{"compound": "Au3Pt4", "space_group": "R3", "method": "DFT (r2SCAN)", "volume [A^3/atom]": 16}
{"compound": "PtNiW2", "space_group": "I4/mmm", "method": "MACE-MPA-0 (machine-learned potential)", "volume [A^3/atom]": 15}
{"compound": "Te3As4", "space_group": "R-3m", "system": "(0001) biaxial strain, ε = -2.4%", "method": "SCAN+rVV10", "volume [A^3/atom]": 24}
{"compound": "La2TaNbO8", "space_group": "C2", "system": "-1.6% biaxial strain in the (100) plane", "method": "SevenNet-l3i5 (machine-learned potential)", "volume [A^3/atom]": 14}
{"compound": "TiSnPb2O6", "space_group": "Fm-3m", "method": "r2SCAN+rVV10", "volume [A^3/atom]": 13}
{"compound": "Bi2Cu3KRb2", "space_group": "R-3m", "method": "MACE-MPA-0 (machine-learned potential)", "volume [A^3/atom]": 33}
{"compound": "SnCr2Nb6", "space_group": "Imm2", "system": "(001) biaxial strain, ε = +3%", "method": "DFT (PBEsol)", "volume [A^3/atom]": 17}
{"compound": "TiAg", "space_group": "R-3m", "measured": "TiAg (P4/mmm): volume 17.17 Å³/atom (diffraction)", "method": "r2SCAN-L", "volume [A^3/atom]": 17}
{"compound": "Al2PdPt3Y2", "space_group": "P3m1", "system": "-1% strain applied along the [0001] axis", "method": "DFT (PBEsol)", "volume [A^3/atom]": 18}
{"compound": "Zn2Cd2STe3", "space_group": "R3m", "method": "PET-OMat-S (machine-learned potential)", "volume [A^3/atom]": 30}
{"compound": "Hg4ZnMgSe6", "space_group": "Cm", "method": "hybrid DFT (HSE06)", "volume [A^3/atom]": 28}
{"compound": "WMoO6", "space_group": "P3m1", "method": "DFT (r2SCAN)", "volume [A^3/atom]": 14}
{"compound": "ordered Mo2.5W0.5Ru2", "space_group": "P4/mmm", "method": "PET-OMat-S (machine-learned potential)", "volume [A^3/atom]": 15}
{"compound": "ordered Hf0.75Ti0.25O2", "space_group": "Pmmm", "system": "at p = 4.5 GPa", "method": "DFT (PBEsol)", "volume [A^3/atom]": 10}
{"compound": "Ga3Mn2Zr", "space_group": "P4/mmm", "method": "MACE-MPA-0 (machine-learned potential)", "remark": "doubtful: it relaxed to a cell whose proportions differ from the given one's by over 8%", "volume [A^3/atom]": 16}
{"compound": "CuPd2Zr", "space_group": "I4/mmm", "system": "(110) biaxial strain, ε = -3%", "method": "DFT (r2SCAN)", "volume [A^3/atom]": 15}
{"compound": "Au2Rh6Ti", "space_group": "Immm", "method": "SOGGA", "volume [A^3/atom]": 14}
{"compound": "CoTa", "space_group": "Pm-3m", "method": "EAM (force field)", "remark": "not the ground state", "volume [A^3/atom]": 14}
{"compound": "MnBa2B2O6", "space_group": "R-3m", "method": "r2SCAN+rVV10", "remark": "not the ground state", "volume [A^3/atom]": 13}
{"compound": "Ti2NbSiC4", "space_group": "P3m1", "method": "DFT (r2SCAN)", "volume [A^3/atom]": 13}
{"compound": "CuAgNiCo", "space_group": "Pmm2", "method": "DFT (PBEsol)", "volume [A^3/atom]": 12}
{"compound": "L12 Pd3Fe", "method": "hybrid DFT (HSE06)", "volume [A^3/atom]": 14}
{"compound": "ZnS", "space_group": "P6_3mc", "measured": "ZnS (8-layer polytype, P63mc): volume 19.71 Å³/atom (diffraction)", "method": "DFT (r2SCAN)", "volume [A^3/atom]": 20}
{"compound": "BiInCs2I6", "space_group": "R3", "method": "PET-MAD-S 1.6 (machine-learned potential)", "remark": "doubtful", "volume [A^3/atom]": 49}
{"compound": "HfMnIrGe", "space_group": "F-43m", "method": "MACE-MPA-0+D3(BJ) (machine-learned potential)", "volume [A^3/atom]": 15}
{"compound": "rock-salt NaF", "system": "(001) biaxial strain, ε = +1.6%", "measured": "unstrained NaF (Fm-3m): volume 12.44 Å³/atom (303 K, diffraction)", "method": "PBEsol+D3(BJ)", "volume [A^3/atom]": 12}
{"compound": "Pt2Sc3Mg", "space_group": "P4/mmm", "method": "DFT (r2SCAN)", "volume [A^3/atom]": 19}
{"compound": "Ni8AuPdV2", "space_group": "P-4m2", "method": "DFT (PBEsol)", "volume [A^3/atom]": 12}
{"compound": "Sn2TiGa3N2", "space_group": "P3m1", "method": "hybrid DFT (HSE06)", "volume [A^3/atom]": 21}
{"compound": "SnHgPb2Te4", "space_group": "R3m", "method": "DFT (r2SCAN)", "remark": "doubtful: this method may have relaxed the cell to another structure than the given one", "volume [A^3/atom]": 33}
{"compound": "TiIrCu4", "space_group": "F-43m", "method": "r2SCAN+rVV10+SOC", "volume [A^3/atom]": 12}
{"compound": "Pt2YB2C", "space_group": "I4/mmm", "system": "+1% strain applied along the [001] axis", "method": "DFT (r2SCAN)", "volume [A^3/atom]": 13}